formula; symmetry; case; observed; method; remark; result
CuNi3; Pm-3m; at 2 GPa; -; r2SCAN; -; V/N 10.6 Å³/atom
delta-NbN; -; -; NbN (phase not stated): formation enthalpy = -236.4 kJ/mol (298.15 K); MS2; doubtful: it includes the strain energy of another functional's geometry; formation enthalpy -1.07 eV atom⁻¹
beta-MgCl2; P-3m1; -; -; PBEsol+D3(BJ); without LO-TO splitting; highest optical phonon frequency at Γ 372 cm-1
Co3LaB; Pm-3m; -; -; LDA; -; "density 8.841 g cm⁻³; avg. NN distance rNN 2.135 angstrom; length of lattice vector a 3.943 angstrom; mean bond length between the Co site and its 2 nearest neighbours 1.972 angstrom"
SnTiBa2O6; P4/mmm; (001) in-plane biaxial strain of -0.75%; -; PBEsol; -; theoretical Eg 2.61 eV
Ti3WTe8; Imm2; -; -; rev-vdW-DF2; -; density of states within about 0.4 eV of the Fermi energy 0.710 states/eV per atom
Hf2SrBaO6; P4/mmm; -; -; PBE0@PBE; -; theoretical Eg 6.11 eV
Mo2Ru2CP3; P3m1; +0.75% biaxial strain in the (0001) plane; -; r2SCAN; -; "length of lattice vector a 3.242 angstrom; lattice parameter c 11.71 angstrom; density 7.778 g cm⁻³; avg. NN distance rNN 2.341 angstrom; shortest bond length from Ru to its first coordination sphere 2.309 angstrom; longest Ru bond length in the first coordination shell 2.385 angstrom"
ordered GaP0.25As0.75; Pm; at 1 GPa; GaP0.25As0.75 (alloy, F-43m): band gap = 1.72 eV (film, photoluminescence); HSE06@PBE; -; theoretical Eg (direct) 1.546 eV
TaYLa2O7; Cmmm; at 2.5 GPa; -; PBEsol; -; "longest Y bond length in the first coordination shell 2.577 angstrom; dilatation ΔV/V -1.745 %"
ordered Ge0.75Si0.25; P3m1; (0001) in-plane biaxial strain of +1.5%; -; r2SCAN; -; "length of lattice vector a 4.015 angstrom; lattice parameter c 12.94 angstrom; density 4.524 g cm⁻³; avg. NN distance rNN 2.429 angstrom; shortest bond length from Si to its first coordination sphere 2.394 angstrom; longest Si bond length in the first coordination shell 2.442 angstrom"
Ge5Si; P3m1; +2% biaxial strain in the (0001) plane; -; PET-MAD-S 1.6 (machine-learned potential); -; V/N 23.1 Å³/atom
GaTiLa2O6; R-3; -; -; SevenNet-l3i5 (machine-learned potential); without LO-TO splitting; highest optical phonon frequency at Γ 648 cm-1
Hf4S7Se; R3m; -; -; PET-MAD-S 1.6 (machine-learned potential); -; "Hill shear modulus 30.11 GPa; VRH-averaged elastic modulus E 74.31 GPa; C11 89.14 GPa; C12 26.34 GPa; C13 22.34 GPa; C33 99.15 GPa"
ordered AlP0.5As0.5; P3m1; -; -; PBEsol; -; V/N 21.6 Å³/atom
ZnCd2SeTe2; P3m1; -; -; GW (G0W0@PBE); -; theoretical Eg (direct) 1.018 eV
ZnCdCa2O4; Pmm2; -; -; MACE-MPA-0 (machine-learned potential); -; lowest ω_opt(Γ) (< 0 if imaginary) -134.4 cm-1
Cs2InSbBr6; Fm-3m; -3% biaxial strain in the (111) plane; -; HSE06; -; theoretical Eg (direct) 0.154 eV
LiCsH2O2; Pm; using the RbLiH2O2 cell parameters; -; PBEsol; -; "avg. NN distance rNN 1.414 angstrom; mean bond length between the Cs site and its 14 nearest neighbours 3.054 angstrom"
6H-ZnS; -; (0001) in-plane biaxial strain of -0.8%; unstrained ZnS (6H, P63mc): a = 3.82, c = 18.71 Å, density = 4.099 g/cm³; PBEsol; -; "length of lattice vector a 3.757 angstrom; lattice parameter c 18.68 angstrom; density 4.251 g cm⁻³; avg. NN distance rNN 2.310 angstrom; shortest bond length from Zn to its first coordination sphere 2.310 angstrom; longest Zn bond length in the first coordination shell 2.321 angstrom"
CuInO; P-42m; -; -; PBE; doubtful: it includes the strain energy of another functional's geometry; formation enthalpy -0.34 eV atom⁻¹
ZrSeTe; P63mc; using the MoSeTe cell parameters; -; rVV10; -; "avg. NN distance rNN 2.744 angstrom; mean bond length between the Zr site and its 6 nearest neighbours 2.795 angstrom"
AlYSc2O6; R3; -; -; MACE-MPA-0 (machine-learned potential); -; V/N 11.8 Å³/atom
Al2NiRu; Cmmm; +3% uniaxial strain parallel to [100]; -; PBE+D2; -; density of states within about 0.2 eV of the Fermi energy 0.253 states/eV per atom
4H-Ge; -; applied [1-100]–[0001] shear of +2.25%; -; LDA; -; lowest ω_opt(Γ) (< 0 if imaginary) 49.88 cm-1
Cr3Si-type Nb3Si; -; at 4 GPa; -; PBEsol; -; density of states within about 0.2 eV of the Fermi energy 1.250 states/eV per atom
Hf2Ni3Si; P63/mmc; -; -; PBE; -; net magnetic moment μ 0.00 μB/atom
Zr2BiCsO6; P4/mmm; -; -; optB88-vdW; doubtful; hole effective mass (harmonic mean over directions) 1.981 m0
SbTaS4; P-6m2; -; -; rVV10; -; V/N 21.8 Å³/atom
Mo4NbTaP6; Cm; -; -; PET-OMAD-S (machine-learned potential); without LO-TO splitting; highest optical phonon frequency at Γ 409 cm-1
tetragonal InTlTe2; I4/mcm; -; melting point = 1045 K; r2SCAN; -; Tm 898.5 K
cubic SrTiO3; Pm-3m; -1% uniaxial strain along [110]; unstrained SrTiO3 (Pm-3m): band gap = 3.2 eV (powder, photoelectrochemical photocurrent spectrum); rSCAN; -; theoretical Eg 2.19 eV